{"formula": "YF3", "sg": "No. 221", "measured": "YF3 (Pnma): static permittivity 9.723 (along b, 295 K, polarized infrared reflectance)", "xc": "DFT (PBE)", "static dielectric constant ε0": 6.3}
{"formula": "rock-salt BaSe", "sg": "Fm-3m", "case": "+3.6% uniaxial strain along [111], other dimensions held", "measured": "unstrained BaSe (Fm-3m): static permittivity 10.7", "xc": "DFT (PBEsol)", "static dielectric constant ε0": 14.8}
{"formula": "demicheleite-(Cl) (BiSCl)", "case": "(001) biaxial strain, ε = -1.5%", "xc": "PBE+D3(BJ)", "static dielectric constant ε0": 31.4}
{"formula": "LiNaClBr", "sg": "No. 160", "case": "(0001) biaxial strain, ε = -1.5%", "xc": "DFT (PBE)", "static dielectric constant ε0": 11.1}
{"formula": "NaMgAs", "sg": "P4/nmm", "case": "-1.5% uniaxial strain along [100]", "xc": "r2SCAN meta-GGA", "static dielectric constant ε0": 15.1}
{"formula": "Li2O", "sg": "No. 225", "case": "ε_biax = +3.6% in the (001) plane, all other strains zero", "measured": "Li2O (Fm-3m): static permittivity 8.06 (by infrared reflectivity, on a single crystal)", "xc": "DFT (PBE)", "static dielectric constant ε0": 8.9}
{"formula": "rock-salt RbF", "measured": "static permittivity 6.5 (NaCl structure, 300 K)", "xc": "RPBE", "static dielectric constant ε0": 9.3}
{"formula": "β-NaS", "sg": "No. 194", "case": "at p = 6 GPa", "xc": "DFT (PBE)", "static dielectric constant ε0": 6.7}
{"formula": "SrCdF4", "sg": "No. 166", "xc": "DFT (PBEsol)", "static dielectric constant ε0": 8.3}
{"formula": "GaN", "case": "at p = 16 GPa", "measured": "GaN (2H, P63mc) at ambient pressure: static permittivity 8.9", "xc": "DFT (PBEsol)", "static dielectric constant ε0": 9.3}
{"formula": "HgS", "sg": "No. 154", "measured": "static permittivity 20 (cinnabar, at 1 MHz)", "xc": "DFT (PBE)", "static dielectric constant ε0": 11.0}
{"formula": "MgZnSe2", "sg": "No. 156", "case": "+0.5% axial strain in the [1-100] direction", "xc": "DFT (PBE)", "static dielectric constant ε0": 9.1}
{"formula": "K2PdC2", "sg": "No. 164", "case": "(10-10) biaxial strain, ε = -2.25%", "xc": "DFT (PBEsol)", "remark": "doubtful", "static dielectric constant ε0": 12.3}
{"formula": "YAlO3", "sg": "Imma", "case": "+1.5% uniaxial strain along [001]", "measured": "unstrained YAlO3 (Pnma): static permittivity 16 (300 K, at 10 GHz)", "xc": "DFT (PBEsol)", "static dielectric constant ε0": 23.4}
{"formula": "Ca3CdO4", "sg": "No. 65", "case": "-1% axial strain in the [100] direction", "xc": "DFT (PBEsol)", "static dielectric constant ε0": 15.6}
{"formula": "willemite-II Si3N4", "sg": "No. 220", "case": "(001) biaxial strain, ε = +1%", "measured": "unstrained Si3N4 (phase not stated): static permittivity 7.5 (300 K)", "xc": "DFT (PBEsol)", "static dielectric constant ε0": 9.5}